r2SCAN+rVV10 gives trigonal Sn3S2Se2Te2 [P3m1, No. 156] a V/N of 27.2 Å³ per atom.

rev-vdW-DF2 predicts that hexagonal TiPtSi [P63mc, No. 186] has a heat of formation of -0.92 eV per atom.

r2SCAN predicts that Ga5AlP4As2 [P3m1] (+2% uniaxial strain along [11-20], other dimensions held) has a calculated bandgap of 0.72 eV.

PET-OMAD-S (machine-learned potential) predicts that cubic NaAlGe [F-43m, No. 216] has a v_L (polycrystal) of 5.348 km s⁻¹, a polycrystalline shear wave velocity of 2.984 km s⁻¹ and a Debye temperature Θ_D from the average sound velocity of 358.9 K.

SCAN predicts that SnSi5 [P3m1] (-1.5% biaxial strain in the (0001) plane) has an E_strain of 6.415 meV/atom and a mean in-plane stress σ_∥ (positive = tensile) of -3.127 GPa.

optB86b-vdW gives trigonal NaLiBe2Bi2 [P-3m1, No. 164] a calculated bandgap of 0.36 eV.

PBEsol gives Pd2Cl5F3 [Cm] a unit-cell parameter a of 9.470 Å, a cell length b of 7.634 Å, a unit-cell edge length c of 6.894 Å, a density of 3.974 g cm⁻³, a mean nearest-neighbour distance of 2.113 Å and a β (conventional cell) of 131.4 °.

PET-OMat-S+D3(BJ) (machine-learned potential) predicts that monoclinic Co2SbAsS2 [P21, No. 4] has a polycrystalline shear wave velocity of 3.700 km s⁻¹ and a Debye temperature Θ_D from the average sound velocity of 493.7 K.

r2SCAN gives LaHfPd2Ga2 [P-3m1] an electrical resistivity at 300 K of 84.0 micro-ohm cm.

MACE-MPA-0 (machine-learned potential) predicts that orthorhombic TiAg4Al [Cmmm, No. 65] has a V/N of 17.1 Å³ per atom.

HSE06 gives trigonal NaLiTa2S4 [P-3m1, No. 164] (under biaxial strain of -1.5% in the (0001) plane, other dimensions fixed) a wavenumber of the lowest-lying optical phonon at the Brillouin zone centre (negative if imaginary) of 47.19 cm⁻¹.

HSE06 predicts that rhombohedral NaZr2BiTe2 [R-3m, No. 166] (under 4.5 GPa pressure) has a density of states N(E) averaged over approximately E_F ± 0.2 eV of 0.294 states/eV per atom.

PBEsol predicts that YZrB4 [P6/mmm] has an electrical resistivity at 300 K of 8.4 micro-ohm cm.

As measured, AlAs (F-43m) has a volume of 22.67 Å³/atom (diffraction). r2SCAN gives tetragonal AlAs (aluminum arsenide) [P42/mnm, No. 136] a V/N of 24.0 Å³ per atom.

HSE12s predicts that rhombohedral ordered Ba0.5Sr0.5F [R-3m, No. 166] ((0001) biaxial strain, ε = +1.5%) has a V/N of 28.9 Å³ per atom.

LAK predicts that In2Ni2BiSb [P-4m2] has a density of states N(E) averaged over approximately E_F ± 0.4 eV of 0.386 states/eV per atom.

WC predicts that tetragonal ScCo2Ag [P4/mmm, No. 123] has a total magnetic moment per atom of 0.43 μB/atom.

PBEsol gives Sc2MnIr2Sn [P-3m1] a density of states N(E) averaged over approximately E_F ± 0.2 eV of 0.668 states/eV per atom, a spin polarisation in the vicinity of the Fermi level of -19.90 %, a modulus of rigidity (Hill average) of 43.83 GPa, an E_Hill of 118.9 GPa, an elastic modulus C11 of 228.2 GPa and an elastic modulus C12 of 104.5 GPa.

HISS+SOC predicts that cubic Pt3Al [Pm-3m, No. 221] ((110) biaxial strain, ε = +1.6%) has a wavenumber of the lowest-lying optical phonon at the Brillouin zone centre (negative if imaginary) of 103.5 cm⁻¹.

r2SCAN+D3(BJ) gives rhombohedral InSb3SeTe5 [R3m, No. 160] a unit-cell parameter a of 4.232 Å, a unit-cell edge length c of 60.72 Å, a density of 6.332 g cm⁻³ and a mean nearest-neighbour distance of 2.975 Å.

HSE06 predicts that trigonal TaWSiC3 [P3m1, No. 156] has a V/N of 12.3 Å³ per atom.

AK13 predicts that monoclinic Ga2AlInAs3Sb [Cm, No. 8] has a CBM effective mass of 0.09 m_e.

r2SCAN gives cubic Nb3Fe [Fm-3m, No. 225] (in the Nb3Ru lattice) (remark: without LO-TO splitting) a highest-frequency Γ mode without LO–TO splitting of 224 cm⁻¹.

rVV10 predicts that monoclinic N2S3O [Cc, No. 9] has a wavenumber of the lowest-lying optical phonon at the Brillouin zone centre (negative if imaginary) of 62.21 cm⁻¹.

r2SCAN predicts that cubic ordered Al0.25In0.75P [P-43m, No. 215] (uniaxial strain ∥ [111]: -2%) has an E_strain of 3.733 meV/atom and a σ (uniaxial, tension positive) of -2.443 GPa.

rVV10 gives monoclinic PbAtI [Cm, No. 8] a modulus of rigidity (Hill average) of 7.11 GPa, an E_Hill of 18.72 GPa, a largest normal-mode wavenumber at the simulation cell's Brillouin-zone center of 114.3 cm⁻¹, a formation energy referenced to the P63mc phases of PbAt2 and PbI2 of 0.543 meV/atom, a Poisson's ratio (Voigt–Reuss–Hill average) of 0.316 and a hole conductivity effective mass (directional harmonic mean) of 0.500 m_e.

PBEsol gives trigonal NaInSnF6 [P312, No. 149] a wavenumber of the lowest-lying optical phonon at the Brillouin zone centre (negative if imaginary) of 51.16 cm⁻¹.

mBEEF gives L12 AgCu3 [Pm-3m] a heat of formation of 0.08 eV per atom.

When ZrS2 (P-3m1) is measured, the band gap is 1.7 eV. HSE06 gives monoclinic ZrS2 (zirconium(IV) sulfide) [P21/m, No. 11] a calculated bandgap of 1.83 eV.

HSE06 gives tetragonal ZrTa5Pt2 [P-4m2, No. 115] (in the TiTa5Pt2 lattice) a density of states N(E) averaged over approximately E_F ± 0.2 eV of 0.480 states/eV per atom.

revTPSS predicts that NiAs-type PtSn (under biaxial strain of +1.6% in the (11-20) plane, other dimensions fixed) has a density of states N(E) averaged over approximately E_F ± 0.2 eV of 0.381 states/eV per atom, a Fermi velocity averaged over the Fermi surface of 9.528 10⁵ m/s, an E_strain of 9.440 meV/atom and a mean in-plane stress σ_∥ (positive = tensile) of 4.997 GPa.

PBEsol predicts that orthorhombic SrRh2Sn2 [Fmmm, No. 69] has a V/N of 22.1 Å³ per atom.